Simulation summary

[DFT-r2SCAN] 1T-chromium ditelluride [P3̄m1]: volume = 26.9 Å³ per atom
[DFT-r2SCAN] orthorhombic CaTi₂O₂(AsO₄)₂ [Fdd2]: volume = 12.3 Å³ per atom
[DFT-r2SCAN] rhombohedral TlCrSe₂ [R3̄m]: volume = 23.6 Å³ per atom
[DFT-r2SCAN] cubic Ho₃InN [Pm3̄m]: volume = 21.6 Å³ per atom [expt.: volume = 21.59 Å³/atom (diffraction)]
[DFT-r2SCAN] tetragonal MgBeSi [P4/nmm]: volume = 14.9 Å³ per atom
[DFT-PBE] cubic Mn₃Fe₃Si₂ [Im3̄m]: volume = 11.5 Å³ per atom
[DFT-r2SCAN] rhombohedral Ca₂Pd₃Be [R3̄m]: volume = 17.5 Å³ per atom
[DFT-PBE] cubic Sr₄PbFe₃O₁₂ [Im3̄]: volume = 12.7 Å³ per atom
[r²SCAN+U] cubic Cs₂CeInI₆ [Fm3̄m]: volume = 53.4 Å³ per atom
[DFT-PBE] BaCaSi [Pnma]: volume = 33.1 Å³ per atom
[DFT-r2SCAN] orthorhombic SiO₂ (silicon dioxide) [Ima2]: volume = 17.9 Å³ per atom [expt.: SiO2 (P3221): volume = 13.03 Å³/atom (diffraction)]
[DFT-r2SCAN] tetragonal CaAu₂ZnSi [P4/nmm]: volume = 19.4 Å³ per atom
[DFT-HSE06] hexagonal ZnTiN₂ (zinc titanium nitride) [P6₃mc]: volume = 10.6 Å³ per atom
[DFT-r2SCAN] monoclinic CsCoS₂ [C2/c]: volume = 29.0 Å³ per atom
[r²SCAN+U] monoclinic Li₄NiFeO₆ [C2]: volume = 8.0 Å³ per atom
[r²SCAN+U] orthorhombic VCl₂ (vanadium dichloride) [Pmma]: volume = 22.6 Å³ per atom
[DFT-r2SCAN] monoclinic LaRuSn [C2/m]: volume = 24.1 Å³ per atom
[r²SCAN+U] triclinic BeNi₂F₉ [P1]: volume = 10.7 Å³ per atom
[DFT-r2SCAN] monoclinic NaYNi₄B₄ [C2]: volume = 11.7 Å³ per atom
[r²SCAN+rVV10] monoclinic NaCaSbTe₃ [Cm]: volume = 31.9 Å³ per atom
[DFT-r2SCAN] hexagonal TiBeC [P6₃/mmc]: volume = 8.6 Å³ per atom
[DFT-r2SCAN] hexagonal RhIn [P6/mmm]: volume = 19.6 Å³ per atom [expt.: RhIn (Pm-3m): volume = 16.32 Å³/atom (diffraction)]
[BEEF-vdW] rock-salt lanthanum monoarsenide [Fm3̄m]: volume = 30.1 Å³ per atom [expt.: volume = 29.09 Å³/atom (diffraction)]
[r²SCAN+rVV10] rhombohedral KCu₄Si₂ [R3̄m]: volume = 17.1 Å³ per atom